Computed values

1. monoclinic SrGeNb2O8 (#12): DFT-HSE06 calculated smallest direct gap 5.788 eV
2. tetragonal ordered Mg0.5Cd0.25Zn0.25Te (#115), at 3 gigapascals: PBE0 calculated smallest direct gap 3.305 eV
3. rhombohedral PtS2 (#166), -1.2% (0001) biaxial strain: HSE06+D3(BJ) calculated smallest direct gap 1.768 eV
4. orthorhombic Li3Cl2At (#44): DFT-HSE06 calculated smallest direct gap 4.263 eV
5. stannite Cu2ZnGeSe4 (#121): HSE03 calculated smallest direct gap 0.636 eV; vs experimental value: Cu2ZnGeSe4 (I-4): band gap 1.38 eV (powder, diffuse reflectance)
6. stannite Cu2HgSiTe4, +2% (110) biaxial strain: DFT-HSE06 calculated smallest direct gap 0.708 eV, energy relative to the unstrained cell 6.617 meV/atom, mean in-plane stress, positive in tension 1.849 GPa
7. Pb3CdSnS5 (R3m), -0.5% uniaxial strain along [0001]: MS-B86bl calculated smallest direct gap 0.504 eV
8. trigonal CdHg2Zn3S6 (#156): r²SCANh calculated smallest direct gap 1.256 eV
9. orthorhombic CuC4N3 (#46), cell parameters taken from AgC4N3: HSE06+D3 calculated smallest direct gap 4.499 eV
10. tetragonal ordered Zr0.5Ti0.5PtSi (#115), -1.6% (100) biaxial strain: B1WC calculated smallest direct gap 1.971 eV
11. rhombohedral NaBiS2 (#160): DFT-HSE06 calculated smallest direct gap 2.276 eV; vs experimental value: NaBiS2 (alloy, Fm-3m): band gap 1.4 eV (nanostructure, optical absorption)
12. tetragonal Ba4Hf3PbO12 (#123): LAK calculated smallest direct gap 1.595 eV
13. tetragonal Mg2ZnO3 (#131): DFT-r2SCAN calculated smallest direct gap 2.493 eV
14. rhombohedral CaPbF6 (#148): DFT-PBEsol (remark: doubtful: it relaxed to a cell whose proportions differ from the given one's by over 8%) calculated smallest direct gap 3.775 eV
15. hexagonal MgCl2 (#186): DFT (LDA) calculated smallest direct gap 5.222 eV; vs experimental value: MgCl2 (R-3m): band gap 9.2 eV
16. GaAlBP3 (P3m1), at 8 GPa: rSCAN calculated smallest direct gap 1.504 eV
17. orthorhombic ordered In0.5Al0.5BP2 (#25), at 2.5 gigapascals: AK13 calculated smallest direct gap 1.181 eV
18. CaSnSeO6 (P312): HISS+SOC calculated smallest direct gap 5.826 eV, hole mass (harmonic mean over directions) 4.562 m_e, shear modulus (Hill average) 62.31 GPa, Young's modulus (Hill average) 159.6 GPa, elastic constant C11 296.3 GPa, elastic constant C12 137.3 GPa
19. NaLi5H4At2 (C222): DSH calculated smallest direct gap 4.934 eV
20. trigonal CaMg2P2 (#164), ε_[0001] = -1.2%, uniaxial: WC calculated smallest direct gap 2.312 eV
21. Cs2AuH (R-3m): DFT-r2SCAN calculated smallest direct gap 2.205 eV
22. rhombohedral ordered Sn0.125Si0.875 (#160): MS0 calculated smallest direct gap 1.078 eV
23. trigonal YAlO3 (#156), biaxially strained by -3% in the (0001) plane, cell otherwise fixed: DFT-HSE06 calculated smallest direct gap 5.233 eV
24. orthorhombic LuAl2GaN4 (#25): r²SCANh calculated smallest direct gap 3.778 eV
25. trigonal WSSe (#164), -1.6% (0001) biaxial strain: HSE06+D3(BJ) calculated smallest direct gap 2.372 eV; vs experimental value: WSSe (alloy, P63/mmc): optical gap 1.77 eV (1 layer, micro-photoluminescence peak)
26. orthorhombic CaTiO3 (#74), cell parameters taken from CaSnO3: DFT-r2SCAN calculated smallest direct gap 2.379 eV; vs experimental value: unstrained CaTiO3 (orthorhombic perovskite, Pnma): smallest direct gap 3.5 eV (Gamma-Gamma, approximate)
27. trigonal Sc2InAl3N6 (#164), biaxially strained by +1.6% in the (0001) plane, cell otherwise fixed: DFT-HSE06 calculated smallest direct gap 3.326 eV, energy relative to the unstrained cell 9.133 meV/atom, mean in-plane stress, positive in tension 9.177 GPa
28. hexagonal SrIn2P2 (#194): evGW@r²SCAN calculated smallest direct gap 1.074 eV
29. orthorhombic AlNbO4 (#30), ε_[100] = +1.6%, uniaxial: DFT-HSE06 calculated smallest direct gap 4.967 eV, energy relative to the unstrained cell 2.675 meV/atom, uniaxial stress, positive in tension 5.358 GPa
30. cubic TiIrZnAl (#216), uniaxial [111] strain of -3%, laterally clamped: DFT-PBEsol calculated smallest direct gap 0.959 eV
31. tetragonal Bi3O4Br (#123): LAK calculated smallest direct gap 2.231 eV
32. cubic SrCaAuSb (#216), cell parameters taken from SrCaAuBi: DFT-PBEsol calculated smallest direct gap 0.442 eV